Calculated properties

compound, space group, case, theory, remark, result, observed
AlIn3O6, P-6m2, "neutral Al-on-In antisite defect (5-fold site), 30-atom supercell, elemental reference states", r²SCAN+D3(BJ)-ATM, -, E_form -4.60 eV, -
Ca2Pt3AgGe4, P-4m2, "neutral Pt vacancy (5-fold site), 30-atom cell, from the pure elements", r²SCAN+D3(BJ), -, E_form 2.17 eV, -
baddeleyite (zirconia), -, "Ga dopant on a Zr site, sublattice concentration 1/8", PBEsol, -, a 5.129 Å; b-axis lattice constant 5.148 Å; lattice constant c 5.303 Å; average of the 7 shortest interatomic distances from the doping site 2.142 Å; relative change in mean atomic volume -0.889 %, -
2H-ScCuO2, P63/mmc, "Nb substituting for Sc, 1 in 8", r²SCAN+rVV10, -, total spin moment per cell 2 Bohr magnetons; largest on-site spin moment 1.067 Bohr magnetons, -
ZnSr2GeN, P2_1/m, "(0 1 0) surface plane, d_slab = 7.5 Å", r²SCAN+D3(BJ)-ATM, -, mean density of states in a window of roughly ±0.2 eV centred on E_F 0.739 states/eV per atom, -
corundum-type Ta2Mg4O9, -, -, r²SCAN, -, formation enthalpy -3.14 eV atom⁻¹, -
Ca4IrZn, C2/c, "(001) surface, 11.0 Å film", r²SCAN, -, mean density of states in a window of roughly ±0.2 eV centred on E_F 0.743 states/eV per atom, -
Sn6Au2NiPd, P2_1/c, -, MACE-MPA-0 (machine-learned potential), -, bulk modulus B_0 56 GPa, -
Hf2MgS4, C2/m, "(0 0 1) surface plane, d_slab = 11.0 Å", PBEsol, -, WF 4.92 eV, -
Al3LaSi, I4mm, "neutral La monovacancy, 25-atom supercell, elemental reference states", HSE06, doubtful: it includes the strain energy of another functional's geometry, E_form 3.31 eV, -
InGaAlP3, Cmc21, "(110) surface, 11.6 Å film", SevenNet-l3i5 (machine-learned potential), -, γ_surf 0.64 J m-2, -
BaSr2Ag6, P6/mmm, -, PBEsol, without LO-TO splitting, top zone-centre optical mode 159 cm^-1, -
Mg6Si2N, Fm-3m, "(1 1 1) surface plane, d_slab = 4.9 Å", BEEF-vdW, doubtful, mean density of states in a window of roughly ±0.2 eV centred on E_F 0.390 states/eV per atom, -
Ge3Se2Te, P2_1/m, "As dopant on a Te site, sublattice concentration 1/8", PBEsol, doubtful, substitution energy E_sub 0.34 eV, -
Ni3Ge, P6_3/mmc, "neutral Ni-on-Ge antisite defect, 24-atom simulation cell", TM, -, mean density of states in a window of roughly ±0.4 eV centred on E_F 1.186 states/eV per atom; spin polarization around the Fermi energy -14.16 %; largest on-site spin moment 0.522 Bohr magnetons, -
WNbS2Se2, Cm, "neutral S monovacancy (site 4 of 4), 24-atom supercell, elemental reference states", vdW-DF3-opt1, doubtful: it includes the strain energy of another functional's geometry, E_form 3.76 eV, -
Nb2Cu3O8, P-1, -, HSE06, not the ground state, calculated E_LUMO − E_HOMO 2.868 eV; largest on-site spin moment 0.761 Bohr magnetons, "ordered moment = 0.69 μB (triclinic, polar helicoidal magnetic phase, powder, for Cu, 1.6 K)"
ZnCo3, P-6m2, "(11-20) surface plane, d_slab = 6.3 Å", r²SCAN, -, WF 4.31 eV, -
As2S2Se, P2_1/c, "two-dimensional (2D) nanosheet, number of layers: 1", rVV10, -, IP 5.73 eV, -
ScZr3Mg3, Cmcm, -, SOGGA11, -, average volume per atom 24.3 Å³ per atom, -
GaY4TeSe2, P2/m, -, r²SCAN, -, a 7.245 Å; b-axis lattice constant 4.135 Å; lattice constant c 7.347 Å, -
RhPdO2, R-3m, "(10-10) surface, 3.5 Å film", r²SCAN, -, avg. NN distance r_NN 1.925 Å; slab thickness between the outermost nuclei 3.193 Å; shortest nearest-neighbor distance 1.844 Å, -
thallium oxychloride (TlOCl), -, "Br dopant on a Cl site in a sheet, sublattice concentration 1/8", r²SCAN, -, calculated max. energy gap near E_F 1.415 eV; calculated E_LUMO − E_HOMO 1.415 eV, -
NiBaO2, Cmcm, "Ir dopant on a Ni site, sublattice concentration 1/8", r²SCAN, -, total spin moment per cell 1 Bohr magnetons; largest on-site spin moment 0.355 Bohr magnetons, -
RuCo4In2Ga, I4mm, -, PET-OMat-S (machine-learned potential), -, average volume per atom 13.9 Å³ per atom, -
MnRuCoSn, F-43m, -, PBEsol, -, magnetic moment 1.02 μB per atom, -
Al2Ga2P3Sb, Pm, -, r²SCAN, -, calculated max. energy gap near E_F 0.829 eV; calculated E_LUMO − E_HOMO 0.829 eV, -
AgBiBaSSe2, Cmcm, -, PBEsol, -, formation enthalpy -0.93 eV atom⁻¹, -
NaLiReI6, P312, -, PBEsol, not the ground state, largest on-site spin moment 2.512 Bohr magnetons, -
SnWV, I4/mmm, "(1 1 0) surface plane, d_slab = 6.7 Å", PBEsol, -, mean density of states in a window of roughly ±0.2 eV centred on E_F 0.993 states/eV per atom; spin polarization around the Fermi energy -8.66 %; largest on-site spin moment 0.832 Bohr magnetons, -
PbSnZn2As2Sb2, C2, -, LDA, -, average volume per atom 28.0 Å³ per atom, -
Pd9AuSn2, P4/mmm, "neutral Pd vacancy (site 2 of 4), 24-atom cell, from the pure elements", PBEsol, -, E_form 1.15 eV, -